Calculated properties

According to the learned potential PET-OMATPES, at its own relaxed structure and not DFT's, TlGd3O6 (space group C2/m) has a volume in a learned potential, at its own relaxed structure of 14.44 Å³ per atom, a formation energy in a learned potential, at its own relaxed structures of -2.991 eV per atom and an energy above rivals in a learned potential, at its own relaxed structures of 2 meV per atom.
At the the learned potential PET-OMATPES, at its own relaxed structure and not DFT's level, CoSbS (space group Pnma) shows a volume in a learned potential, at its own relaxed structure of 19.44 Å³ per atom, a formation energy in a learned potential, at its own relaxed structures of -0.184 eV per atom and an energy above rivals in a learned potential, at its own relaxed structures of 200 meV per atom. Experimentally, CoSbS (Pmn21) has a volume of 17.15 Å³/atom (diffraction).
At the the learned potential PET-OMat, at its own relaxed structure and not DFT's level, Cs₂Pr₂Mg₄Bi₇ (space group R3̄m) shows a volume in a learned potential, at its own relaxed structure of 37.74 Å³ per atom, a formation energy in a learned potential, at its own relaxed structures of -0.449 eV per atom and an energy above rivals in a learned potential, at its own relaxed structures of 47 meV per atom.
According to the learned potential PET-MAD, at its own relaxed structure and not DFT's, Sc3PtGe2 (space group Pnma) has a volume in a learned potential, at its own relaxed structure of 19.80 Å³ per atom, a formation energy in a learned potential, at its own relaxed structures of -1.035 eV per atom and an energy above rivals in a learned potential, at its own relaxed structures of 42 meV per atom.
At the the learned potential PET-MAD, at its own relaxed structure and not DFT's level, RbPbCl3 (space group I-4m2) shows a volume in a learned potential, at its own relaxed structure of 30.15 Å³ per atom, a formation energy in a learned potential, at its own relaxed structures of -1.692 eV per atom and an energy above rivals in a learned potential, at its own relaxed structures of 76 meV per atom.
At the the learned potential PET-OMATPES, at its own relaxed structure and not DFT's level, TiMn₆Sn₆ (space group P6/mmm) shows a volume in a learned potential, at its own relaxed structure of 19.61 Å³ per atom, a formation energy in a learned potential, at its own relaxed structures of 0.051 eV per atom and an energy above rivals in a learned potential, at its own relaxed structures of 222 meV per atom.
According to the learned potential PET-OMATPES, at its own relaxed structure and not DFT's, YFe3O6 (space group R3) has a volume in a learned potential, at its own relaxed structure of 11.07 Å³ per atom, a formation energy in a learned potential, at its own relaxed structures of -2.090 eV per atom and an energy above rivals in a learned potential, at its own relaxed structures of 64 meV per atom.
According to the learned potential PET-OMat, at its own relaxed structure and not DFT's, Ca₂Tb₃AlSi₂ (space group Cmcm) has a volume in a learned potential, at its own relaxed structure of 26.61 Å³ per atom, a formation energy in a learned potential, at its own relaxed structures of -0.426 eV per atom and an energy above rivals in a learned potential, at its own relaxed structures of 102 meV per atom.
At the the learned potential PET-OMATPES, at its own relaxed structure and not DFT's level, Hf₉NiAl₄ (space group P6₃/mmc) shows a volume in a learned potential, at its own relaxed structure of 19.40 Å³ per atom, a formation energy in a learned potential, at its own relaxed structures of -0.321 eV per atom and an energy above rivals in a learned potential, at its own relaxed structures of 54 meV per atom.
At the the learned potential PET-MAD, at its own relaxed structure and not DFT's level, ScPtGe (space group Pnma) shows a volume in a learned potential, at its own relaxed structure of 17.49 Å³ per atom, a formation energy in a learned potential, at its own relaxed structures of -1.135 eV per atom and an energy above rivals in a learned potential, at its own relaxed structures of 32 meV per atom.
At the the learned potential PET-MAD, at its own relaxed structure and not DFT's level, Y₂Pt₃Si (space group Cmce) shows a volume in a learned potential, at its own relaxed structure of 19.16 Å³ per atom, a formation energy in a learned potential, at its own relaxed structures of -1.269 eV per atom and an energy above rivals in a learned potential, at its own relaxed structures of 23 meV per atom.
At the the learned potential PET-OMATPES, at its own relaxed structure and not DFT's level, Cs₂FeAuCl₆ (space group I4/mmm) shows a volume in a learned potential, at its own relaxed structure of 29.21 Å³ per atom, a formation energy in a learned potential, at its own relaxed structures of -1.427 eV per atom and an energy above rivals in a learned potential, at its own relaxed structures of 71 meV per atom.
According to the learned potential PET-OMATPES, at its own relaxed structure and not DFT's, V₁₆Ge₇C₆ (space group P3m1) has a volume in a learned potential, at its own relaxed structure of 12.16 Å³ per atom, a formation energy in a learned potential, at its own relaxed structures of -0.423 eV per atom and an energy above rivals in a learned potential, at its own relaxed structures of 108 meV per atom.
At the the learned potential PET-OMATPES, at its own relaxed structure and not DFT's level, HfFeAs (space group P6̄2m) shows a volume in a learned potential, at its own relaxed structure of 15.36 Å³ per atom, a formation energy in a learned potential, at its own relaxed structures of -0.656 eV per atom and an energy above rivals in a learned potential, at its own relaxed structures of 112 meV per atom.
At the the learned potential PET-OMATPES, at its own relaxed structure and not DFT's level, Ti3Ni2Be3Si (space group P-62m) shows a volume in a learned potential, at its own relaxed structure of 12.19 Å³ per atom, a formation energy in a learned potential, at its own relaxed structures of -0.337 eV per atom and an energy above rivals in a learned potential, at its own relaxed structures of 208 meV per atom.
According to the learned potential PET-OMATPES, at its own relaxed structure and not DFT's, NaFeH₂TeO₅ (space group Ima2) has a volume in a learned potential, at its own relaxed structure of 12.01 Å³ per atom, a formation energy in a learned potential, at its own relaxed structures of -1.319 eV per atom and an energy above rivals in a learned potential, at its own relaxed structures of 49 meV per atom.
According to the learned potential PET-MAD, at its own relaxed structure and not DFT's, ScRhF₈ (space group Cccm) has a volume in a learned potential, at its own relaxed structure of 13.09 Å³ per atom, a formation energy in a learned potential, at its own relaxed structures of -2.524 eV per atom and an energy above rivals in a learned potential, at its own relaxed structures of 57 meV per atom.
At the the learned potential PET-MAD, at its own relaxed structure and not DFT's level, yttrium orthoaluminate (space group R3̄) shows a volume in a learned potential, at its own relaxed structure of 11.31 Å³ per atom, a formation energy in a learned potential, at its own relaxed structures of -3.458 eV per atom and an energy above rivals in a learned potential, at its own relaxed structures of 194 meV per atom. In experiments on YAlO3 (P63/mmc), the volume is 12.34 Å³/atom (diffraction). In experiments on YAlO3 (perovskite, Pnma), the formation enthalpy is -1813.4 kJ/mol (298 K).
At the the learned potential PET-MAD, at its own relaxed structure and not DFT's level, ZnAuTaTe₄ (space group I222) shows a volume in a learned potential, at its own relaxed structure of 32.67 Å³ per atom, a formation energy in a learned potential, at its own relaxed structures of -0.342 eV per atom and an energy above rivals in a learned potential, at its own relaxed structures of 55 meV per atom.
According to the learned potential PET-OMATPES, at its own relaxed structure and not DFT's, AgMn₂O₄ (space group Imma) has a volume in a learned potential, at its own relaxed structure of 11.48 Å³ per atom, a formation energy in a learned potential, at its own relaxed structures of -1.603 eV per atom and an energy above rivals in a learned potential, at its own relaxed structures of 112 meV per atom.
At the the learned potential PET-OMATPES, at its own relaxed structure and not DFT's level, V₃PS₃ (space group P6₃/m) shows a volume in a learned potential, at its own relaxed structure of 17.78 Å³ per atom, a formation energy in a learned potential, at its own relaxed structures of -1.077 eV per atom and an energy above rivals in a learned potential, at its own relaxed structures of 26 meV per atom.
According to the learned potential PET-OMATPES, at its own relaxed structure and not DFT's, Lu₁₂Ni₄Si₃ (space group Immm) has a volume in a learned potential, at its own relaxed structure of 21.95 Å³ per atom, a formation energy in a learned potential, at its own relaxed structures of -0.459 eV per atom and an energy above rivals in a learned potential, at its own relaxed structures of 88 meV per atom.
At the the learned potential PET-OMATPES, at its own relaxed structure and not DFT's level, LiScCo₄ (space group F4̄3m) shows a volume in a learned potential, at its own relaxed structure of 13.06 Å³ per atom, a formation energy in a learned potential, at its own relaxed structures of -0.101 eV per atom and an energy above rivals in a learned potential, at its own relaxed structures of 40 meV per atom.
At the the learned potential PET-MAD, at its own relaxed structure and not DFT's level, ZrIrSn (space group F4̄3m) shows a volume in a learned potential, at its own relaxed structure of 21.61 Å³ per atom, a formation energy in a learned potential, at its own relaxed structures of -0.843 eV per atom and an energy above rivals in a learned potential, at its own relaxed structures of -173 meV per atom. When ZrIrSn (P-62m) is measured, the volume is 18.88 Å³/atom (diffraction).
According to the learned potential PET-OMATPES, at its own relaxed structure and not DFT's, Cs₇Fe₂F₁₁ (space group Cmmm) has a volume in a learned potential, at its own relaxed structure of 21.95 Å³ per atom, a formation energy in a learned potential, at its own relaxed structures of -2.734 eV per atom and an energy above rivals in a learned potential, at its own relaxed structures of 62 meV per atom.
At the the learned potential PET-OMATPES, at its own relaxed structure and not DFT's level, UOs₂P₂ (space group I4/mmm) shows a volume in a learned potential, at its own relaxed structure of 15.87 Å³ per atom, a formation energy in a learned potential, at its own relaxed structures of -0.663 eV per atom and an energy above rivals in a learned potential, at its own relaxed structures of 48 meV per atom.
According to the learned potential PET-OMATPES, at its own relaxed structure and not DFT's, NaUTaO6 (space group P21) has a volume in a learned potential, at its own relaxed structure of 13.91 Å³ per atom, a formation energy in a learned potential, at its own relaxed structures of -3.036 eV per atom and an energy above rivals in a learned potential, at its own relaxed structures of 24 meV per atom.
According to the learned potential PET-OMATPES, at its own relaxed structure and not DFT's, Mn₂MoF₇ (space group P1) has a volume in a learned potential, at its own relaxed structure of 15.35 Å³ per atom, a formation energy in a learned potential, at its own relaxed structures of -2.706 eV per atom and an energy above rivals in a learned potential, at its own relaxed structures of 87 meV per atom.
According to the learned potential PET-MAD, at its own relaxed structure and not DFT's, CuSi₂O₅ (space group C2/c) has a volume in a learned potential, at its own relaxed structure of 10.63 Å³ per atom, a formation energy in a learned potential, at its own relaxed structures of -2.302 eV per atom and an energy above rivals in a learned potential, at its own relaxed structures of 141 meV per atom.
At the the learned potential PET-MAD, at its own relaxed structure and not DFT's level, RbIn₃As₃ (space group Pm3̄n) shows a volume in a learned potential, at its own relaxed structure of 31.51 Å³ per atom, a formation energy in a learned potential, at its own relaxed structures of -0.357 eV per atom and an energy above rivals in a learned potential, at its own relaxed structures of 105 meV per atom.
According to the learned potential PET-MAD, at its own relaxed structure and not DFT's, BaIrAl4 (space group Cmcm) has a volume in a learned potential, at its own relaxed structure of 21.31 Å³ per atom, a formation energy in a learned potential, at its own relaxed structures of -0.474 eV per atom and an energy above rivals in a learned potential, at its own relaxed structures of 135 meV per atom.
According to the learned potential PET-OMat, at its own relaxed structure and not DFT's, TbNiPdSb2 (space group P4/nmm) has a volume in a learned potential, at its own relaxed structure of 20.68 Å³ per atom, a formation energy in a learned potential, at its own relaxed structures of -0.670 eV per atom and an energy above rivals in a learned potential, at its own relaxed structures of 102 meV per atom.